CsAlCl4 (space group P4/n) / HSE06 / theoretical bandgap energy 6.84 eV
ScBeCF (space group R-3m) / PBEsol / atomic volume 10.7 Å³ per atom
TlOCl (space group P4/nmm) / r2SCAN / enthalpy of formation -0.73 eV atom⁻¹
Ni2P2O7 (space group P-31m), element: Ni / PBEsol+U+V / mean U_LR 8.17 eV / average metal–ligand intersite Hubbard V from linear response 0.96 eV / fraction of d character at the top of the valence band in PBEsol+U+V 8 %
Pr3Zn11 (space group Immm) / PBE / enthalpy of formation -0.33 eV atom⁻¹
Y7Fe6Co16 (space group Fm-3m) / r2SCAN / atomic volume 15.1 Å³ per atom
SnGeSeS (space group R3m) / r2SCAN / magnetic moment per atom 0.00 μB/atom
CsAu3S2 (space group Cmcm) / r2SCAN+rVV10 / atomic volume 31.9 Å³ per atom; vs observed: CsAu3S2 (P-3m1): volume = 28.11 Å³/atom (diffraction)
NaSbSe2 (space group Fd-3m) / r2SCAN+rVV10 / atomic volume 25.3 Å³ per atom
CuMo2Te2I (space group P-6m2) / r2SCAN / enthalpy of formation -0.23 eV atom⁻¹
Eu5Nb4SbO20 (space group I41/a) / r2SCAN / ρ_calc 6.75 g/cm^3 / decomposition energy (negative if stable) 15 meV atom⁻¹ / energy of cohesion 6.18 eV atom⁻¹
Pb(OH)Cl (space group P63mc) / r2SCAN+rVV10 / ρ_calc 5.85 g/cm^3 / decomposition energy (negative if stable) 47 meV atom⁻¹ / energy of cohesion 3.68 eV atom⁻¹; vs observed: Pb(OH)Cl (phase not stated): density = 6.05 g/cm³